Calculated properties

| Formula | Space group | Case | Theory | Result | measured |
|---|---|---|---|---|---|
| MgZnO₂ | Pna2₁, orthorhombic | temperature: 300 | DFT-r2SCAN | lattice thermal conductivity along [001] at 300 K obtained by solving the BTE with r2SCAN force constants 27.02 W m-1 K-1; increase in κ_L from natural abundance to isotopically pure at 300 K in r2SCAN 5.52 % | - |
| ZrSnO₄ | P2/c, monoclinic | temperature: 300 | DFT-r2SCAN | lattice thermal conductivity along [001] at 300 K obtained by solving the BTE with r2SCAN force constants 13.40 W m-1 K-1 | - |
| CdZn4Se4S | I-4 | temperature: 300 | DFT-r2SCAN | lattice thermal conductivity along [001] at 300 K obtained by solving the BTE with r2SCAN force constants 7.37 W m-1 K-1; increase in κ_L from natural abundance to isotopically pure at 300 K in r2SCAN 2.1 % | - |
| GaAl₂N₃ | Cmc2₁, orthorhombic | temperature: 300 | DFT-r2SCAN | lattice thermal conductivity along [001] at 300 K obtained by solving the BTE with r2SCAN force constants 116.68 W m-1 K-1 | - |
| HgCd₂O₃ | C2/m, monoclinic | temperature: 300 | DFT-r2SCAN | lattice thermal conductivity along [001] at 300 K obtained by solving the BTE with r2SCAN force constants 6.04 W m-1 K-1 | - |
| Ca5CdO6 | C2/m | temperature: 300 | DFT-r2SCAN | lattice thermal conductivity along [001] at 300 K obtained by solving the BTE with r2SCAN force constants 8.94 W m-1 K-1 | - |
| CdBe₄Te₅ | I4̄, tetragonal | temperature: 300 | r²SCAN+rVV10 | lattice thermal conductivity along [001] at 300 K obtained by solving the BTE with r2SCAN force constants 11.16 W m-1 K-1 | - |
| thortveitite-type Sc₂Si₂O₇ | - | temperature: 300 | DFT-r2SCAN | lattice thermal conductivity along [001] at 300 K obtained by solving the BTE with r2SCAN force constants 10.67 W m-1 K-1 | thermal conductivity 9.3 W/(m K) (polycrystal, 295 K, steady-state thermoreflectance) |
| Al₂TeS₂ | Cc, monoclinic | temperature: 300 | DFT-r2SCAN | lattice thermal conductivity along [001] at 300 K obtained by solving the BTE with r2SCAN force constants 4.99 W m-1 K-1 | - |
| CuMg₂GaS₄ | Pmn2₁, orthorhombic | temperature: 300 | DFT-r2SCAN | lattice thermal conductivity along [001] at 300 K obtained by solving the BTE with r2SCAN force constants 5.83 W m-1 K-1 | - |
| La6BO6N3 | Cmc21 | temperature: 300 | DFT-r2SCAN | lattice thermal conductivity along [001] at 300 K obtained by solving the BTE with r2SCAN force constants 1.68 W m-1 K-1 | - |
| AgZn₂InTe₄ | I4̄, tetragonal | temperature: 300 | DFT-r2SCAN | lattice thermal conductivity along [001] at 300 K obtained by solving the BTE with r2SCAN force constants 3.73 W m-1 K-1 | - |